Simulation summary

Compound	Space group	System	Method	Remark	Result	experiment
C8H6N2S6	#14	at p = 1 GPa	LDA	-	computed direct band gap 0.628 eV	-
Cd5S3Se2	#8	-	rSCAN	-	computed direct band gap 1.220 eV	-
In4BP3As2	#44	-	HSE	-	computed direct band gap 0.799 eV; median optical transition energy 4.495 eV	-
PbBeZn2S4 (lead beryllium zinc sulfide)	#156	-	r²SCANh	-	computed direct band gap 1.968 eV	-
Sr2ZrHfO6 (strontium zirconium hafnium oxide)	#12	-	DSH	-	computed direct band gap 6.830 eV	-
BaSrZr2O6 (barium strontium zirconium oxide)	#25	lattice fixed to that of BaSrTi2O6	HSEsol	-	computed direct band gap 5.198 eV	-
SrPt4As6 (strontium platinum arsenide)	#15	-	HSE	doubtful	computed direct band gap 0.617 eV	-
Rb3KCu2Sb2	Pm	-3.6% uniaxial strain along [100]	GLLB-SC	-	computed direct band gap 2.669 eV	-
MgCdZn4S6	P3m1	-	WC	-	computed direct band gap 1.789 eV	-
wolframite-type gallium niobate	-	-	evGW@r²SCAN	-	computed direct band gap 5.430 eV	-
HfZr3TiO10 (hafnium zirconium titanium oxide)	#160	-	GGA-PBEsol	-	computed direct band gap 2.106 eV	-
carbon diselenide	#167	at p = 1 GPa	HSEsol	-	computed direct band gap 2.946 eV	-
Ca4Bi2O (calcium bismuth oxide)	#139	biaxially strained by +4.5% in the (100) plane	GLLB-SC	-	computed direct band gap 1.692 eV	-
Mg2CdSn3O6 (magnesium cadmium tin oxide)	#8	[100]–[010] shear strain: +6.75%	HSE06+D3	-	computed direct band gap 2.649 eV; directionally averaged hole effective mass (harmonic mean) 0.866 m₀; ΔE vs. the undeformed cell 2.270 meV per atom; shearing stress (τ) 0.670 GPa	-
ZrSi5C6	P-4m2	-	MN12-SX	-	computed direct band gap 1.685 eV	-
Rb2AgRhF6 (rubidium silver rhodium fluoride)	#225	-	TASK	-	computed direct band gap 2.252 eV	-
As2S7	#2	-	HSE06+D3(BJ)	-	computed direct band gap 2.127 eV	-
Ba2SrIn3Ge3H3	R3	on the lattice of Ba2SrIn3Sn3H3	GGA-PBEsol	-	computed direct band gap 0.247 eV	-
Tl2PdF3I	#38	-	GGA-PBEsol	-	computed direct band gap 0.543 eV	-
SrAu2GeO4	#23	-2% axial strain in the [010] direction	revPBE0	-	computed direct band gap 2.842 eV	-
C6H28N6S6Ge2	P-1	on the lattice of C6H28N6S6Sn2	PBEsol+D3	-	computed direct band gap 2.594 eV	-
Zn7S3Te4	#160	-	HSE	-	computed direct band gap 1.265 eV	-
huntite-type YAl3B4O12	-	at p = 4 GPa	HSE	-	computed direct band gap 7.522 eV	YAl3B4O12 (R32) at ambient pressure: optical gap = 7.5 eV (ultraviolet transmission cutoff)
C4H16Cl6N2Pt	#71	-2.4% axial strain in the [100] direction	B3LYP	-	computed direct band gap 3.881 eV	-
Al6C3N2	#166	-	r²SCAN0	-	computed direct band gap 2.161 eV	-
Pb2MgSe3 (lead magnesium selenide)	#71	-	DD-r²SCANH	-	computed direct band gap 1.767 eV	-
CaPb2Te3 (calcium lead telluride)	#139	-	PBE0	-	computed direct band gap 2.214 eV	-
BeNa2GeS4	#82	-	HSE	-	computed direct band gap 4.220 eV; median optical transition energy 7.728 eV	-
C6H16O4P2	#2	at p = 8 GPa	rVV10	-	computed direct band gap 3.936 eV	-
silver(I) arsenate	#218	at p = 2 GPa	HSE	doubtful	computed direct band gap 1.314 eV	Ag3AsO4 (P-43n) at ambient pressure: band gap = 1.6 eV (powder)
WMoAs2Br2	#156	biaxially strained by +2% in the (0001) plane	DSH	-	computed direct band gap 1.270 eV	-
Ga4SeS3	Cm	-	r²SCAN0	-	computed direct band gap 3.131 eV	-